{"compound": "boron antimonide (BSb)", "space_group": "No. 187", "method": "LDA", "GH [GPa]": 31.46, "Hill-averaged Young's modulus [GPa]": 79.08, "elastic stiffness coefficient c11 [GPa]": 271.4, "elastic stiffness coefficient c12 [GPa]": 98.28, "elastic stiffness coefficient c13 [GPa]": 3.17, "elastic stiffness coefficient c33 [GPa]": 24.42}
{"compound": "K2TaSbO6", "space_group": "No. 123", "method": "MACE-MPA-0 (machine-learned potential)", "GH [GPa]": 109.7, "Hill-averaged Young's modulus [GPa]": 266.9, "ν (Hill average)": 0.216, "speed of sound (longitudinal, polycrystalline) [km/s]": 7.066, "polycrystalline transverse sound velocity [km/s]": 4.253, "Debye temperature from elastic constants [K]": 594.7}
{"compound": "bronze-phase titanium dioxide", "method": "MACE-MPA-0 (machine-learned potential)", "GH [GPa]": 59.47, "Hill-averaged Young's modulus [GPa]": 159.5, "ν (Hill average)": 0.341, "speed of sound (longitudinal, polycrystalline) [km/s]": 8.280, "polycrystalline transverse sound velocity [km/s]": 4.069, "Debye temperature from elastic constants [K]": 589.2, "measured": "TiO2 (phase not stated): Poisson's ratio = 0.28 (polycrystal, 298 K); TiO2 (rutile, P42/mnm): shear modulus = 108.1 GPa (isotropic polycrystalline average), longitudinal speed of sound = 9.26 km/s (polycrystal, Hill average from single-crystal data), transverse speed of sound = 5.138 km/s (single crystal, 298 K, Hill average from single-crystal constants, ultrasonic pulse), Debye temperature = 781 K (from elastic constants, averaged acoustic velocities); TiO2 (tetragonal): Young's modulus = 280 GPa"}
{"compound": "InB3N4", "space_group": "No. 215", "method": "PET-MAD-S 1.6 (machine-learned potential)", "GH [GPa]": 131.2, "Hill-averaged Young's modulus [GPa]": 341.6, "elastic stiffness coefficient c11 [GPa]": 466.4, "elastic stiffness coefficient c12 [GPa]": 198.8, "elastic stiffness coefficient c44 [GPa]": 129.5, "ν (Hill average)": 0.302}
{"compound": "Al4TeSe2S", "space_group": "P3m1", "method": "SevenNet-l3i5+D3(BJ) (machine-learned potential)", "GH [GPa]": 13.02, "Hill-averaged Young's modulus [GPa]": 34.27, "elastic stiffness coefficient c11 [GPa]": 72.34, "elastic stiffness coefficient c12 [GPa]": 26.50, "elastic stiffness coefficient c13 [GPa]": 14.62, "elastic stiffness coefficient c33 [GPa]": 40.13}
{"compound": "Cu3Zn2Al5", "space_group": "No. 8", "method": "PET-OMAD-S (machine-learned potential)", "GH [GPa]": 32.60, "Hill-averaged Young's modulus [GPa]": 87.77}
{"compound": "Cd4SSeTe2", "space_group": "No. 156", "method": "PET-OMat-S (machine-learned potential)", "GH [GPa]": 14.28, "Hill-averaged Young's modulus [GPa]": 38.29, "elastic stiffness coefficient c11 [GPa]": 59.96, "elastic stiffness coefficient c12 [GPa]": 32.23, "elastic stiffness coefficient c13 [GPa]": 27.18, "elastic stiffness coefficient c33 [GPa]": 67.92}
{"compound": "CdZnO2", "space_group": "No. 156", "method": "MACE-MPA-0 (machine-learned potential)", "GH [GPa]": 26.46, "Hill-averaged Young's modulus [GPa]": 73.27, "elastic stiffness coefficient c11 [GPa]": 138.7, "elastic stiffness coefficient c12 [GPa]": 83.04, "elastic stiffness coefficient c13 [GPa]": 83.83, "elastic stiffness coefficient c33 [GPa]": 181.1}
{"compound": "hexagonal zinc sulfide", "method": "AM05", "GH [GPa]": 34.59, "Hill-averaged Young's modulus [GPa]": 90.11, "elastic stiffness coefficient c11 [GPa]": 124.6, "elastic stiffness coefficient c12 [GPa]": 56.61, "elastic stiffness coefficient c13 [GPa]": 43.64, "measured": "shear modulus = 33.3 GPa (single crystal), Young's modulus = 87.3 GPa (single crystal), C11 = 131.2 GPa, C12 = 60 GPa (single crystal, ultrasonic), C13 = 50.9 GPa"}
{"compound": "Sn3S2Se", "space_group": "No. 164", "method": "GGA-PBEsol", "GH [GPa]": 30.84, "Hill-averaged Young's modulus [GPa]": 78.70, "elastic stiffness coefficient c11 [GPa]": 98.15, "elastic stiffness coefficient c12 [GPa]": 30.10, "elastic stiffness coefficient c13 [GPa]": 47.45, "elastic stiffness coefficient c33 [GPa]": 79.90}
{"compound": "Mg6S4SeTe", "space_group": "No. 156", "method": "SevenNet-0 (machine-learned potential)", "GH [GPa]": 16.14, "Hill-averaged Young's modulus [GPa]": 43.31, "elastic stiffness coefficient c11 [GPa]": 69.24, "elastic stiffness coefficient c12 [GPa]": 37.37, "elastic stiffness coefficient c13 [GPa]": 30.77, "elastic stiffness coefficient c33 [GPa]": 74.34}
{"compound": "SrTaO3", "space_group": "Pm-3m", "system": "on the lattice of BaTaO3", "method": "MACE-MPA-0 (machine-learned potential)", "GH [GPa]": 58.49, "Hill-averaged Young's modulus [GPa]": 153.7, "elastic stiffness coefficient c11 [GPa]": 262.2, "elastic stiffness coefficient c12 [GPa]": 75.32, "elastic stiffness coefficient c44 [GPa]": 42.34, "ν (Hill average)": 0.314}
{"compound": "W2CGe", "space_group": "P63/mmc", "method": "MACE-MPA-0 (machine-learned potential)", "GH [GPa]": 82.01, "Hill-averaged Young's modulus [GPa]": 219.6, "elastic stiffness coefficient c11 [GPa]": 330.1, "elastic stiffness coefficient c12 [GPa]": 151.8, "elastic stiffness coefficient c13 [GPa]": 189.3, "elastic stiffness coefficient c33 [GPa]": 322.9}
{"compound": "MgZn4O5", "space_group": "I-4", "method": "MACE-MPA-0 (machine-learned potential)", "GH [GPa]": 42.35, "Hill-averaged Young's modulus [GPa]": 114.3, "elastic stiffness coefficient c11 [GPa]": 171.3, "elastic stiffness coefficient c12 [GPa]": 96.05, "elastic stiffness coefficient c13 [GPa]": 112.1, "elastic stiffness coefficient c33 [GPa]": 155.6}
{"compound": "Sr2TiSnO6", "space_group": "No. 225", "system": "on the lattice of Ba2TiSnO6", "method": "MACE-MPA-0 (machine-learned potential)", "GH [GPa]": 78.23, "Hill-averaged Young's modulus [GPa]": 192.5, "elastic stiffness coefficient c11 [GPa]": 218.2, "elastic stiffness coefficient c12 [GPa]": 69.24, "elastic stiffness coefficient c44 [GPa]": 80.82, "ν (Hill average)": 0.230}
{"compound": "PbGaGeH", "space_group": "No. 156", "method": "MACE-MPA-0 (machine-learned potential)", "remark": "doubtful: it relaxed to a cell whose proportions differ from the given one's by over 8%", "GH [GPa]": 10.84, "Hill-averaged Young's modulus [GPa]": 28.53, "elastic stiffness coefficient c11 [GPa]": 76.01, "elastic stiffness coefficient c12 [GPa]": 34.26, "elastic stiffness coefficient c13 [GPa]": 26.71, "elastic stiffness coefficient c33 [GPa]": 17.65}
{"compound": "LiInHf2O6", "space_group": "No. 146", "method": "SevenNet-0 (machine-learned potential)", "GH [GPa]": 51.28, "Hill-averaged Young's modulus [GPa]": 132.7, "elastic stiffness coefficient c11 [GPa]": 214.6, "elastic stiffness coefficient c12 [GPa]": 97.40, "elastic stiffness coefficient c13 [GPa]": 59.11, "elastic stiffness coefficient c33 [GPa]": 139.6}
{"compound": "Cd2SnGeO6", "space_group": "No. 146", "method": "GGA-PBEsol", "GH [GPa]": 80.36, "Hill-averaged Young's modulus [GPa]": 208.2, "elastic stiffness coefficient c11 [GPa]": 330.8, "elastic stiffness coefficient c12 [GPa]": 148.4, "elastic stiffness coefficient c13 [GPa]": 108.7}
{"compound": "SrMgSeTe", "space_group": "R3m", "method": "PET-OMat-S (machine-learned potential)", "GH [GPa]": 20.18, "Hill-averaged Young's modulus [GPa]": 52.25, "elastic stiffness coefficient c11 [GPa]": 64.95, "elastic stiffness coefficient c12 [GPa]": 32.74, "elastic stiffness coefficient c13 [GPa]": 27.97, "elastic stiffness coefficient c33 [GPa]": 73.97}
{"compound": "In4GaAs5", "space_group": "No. 119", "method": "GGA-PBE", "GH [GPa]": 26.99, "Hill-averaged Young's modulus [GPa]": 68.68, "elastic stiffness coefficient c11 [GPa]": 91.06, "elastic stiffness coefficient c12 [GPa]": 21.18, "elastic stiffness coefficient c13 [GPa]": 38.19, "elastic stiffness coefficient c33 [GPa]": 74.88}
{"compound": "Ga6SbAs5", "space_group": "No. 156", "method": "GFN1-xTB (tight binding)", "GH [GPa]": 21.02, "Hill-averaged Young's modulus [GPa]": 56.07, "elastic stiffness coefficient c11 [GPa]": 81.83, "elastic stiffness coefficient c12 [GPa]": 53.65, "elastic stiffness coefficient c13 [GPa]": 29.15, "elastic stiffness coefficient c33 [GPa]": 118.9}
{"compound": "wurtzite aluminum antimonide", "space_group": "No. 186", "method": "GGA-PBE", "GH [GPa]": 28.49, "Hill-averaged Young's modulus [GPa]": 71.79, "elastic stiffness coefficient c11 [GPa]": 91.88, "elastic stiffness coefficient c12 [GPa]": 33.14, "elastic stiffness coefficient c13 [GPa]": 23.32, "measured": "AlSb (F-43m): shear modulus = 31.9 GPa, Young's modulus = 83 GPa (polycrystal, 298 K)"}
{"compound": "YScAl2N4", "space_group": "No. 166", "method": "PET-MAD-S 1.6 (machine-learned potential)", "GH [GPa]": 139.5, "Hill-averaged Young's modulus [GPa]": 340.2, "elastic stiffness coefficient c11 [GPa]": 391.7, "elastic stiffness coefficient c12 [GPa]": 134.2, "elastic stiffness coefficient c13 [GPa]": 69.27, "elastic stiffness coefficient c33 [GPa]": 487.6}
{"compound": "InAuNiSn", "space_group": "No. 156", "method": "PET-OMat-S (machine-learned potential)", "GH [GPa]": 28.82, "Hill-averaged Young's modulus [GPa]": 77.74, "elastic stiffness coefficient c11 [GPa]": 111.5, "elastic stiffness coefficient c12 [GPa]": 75.03, "elastic stiffness coefficient c13 [GPa]": 58.73, "elastic stiffness coefficient c33 [GPa]": 168.6}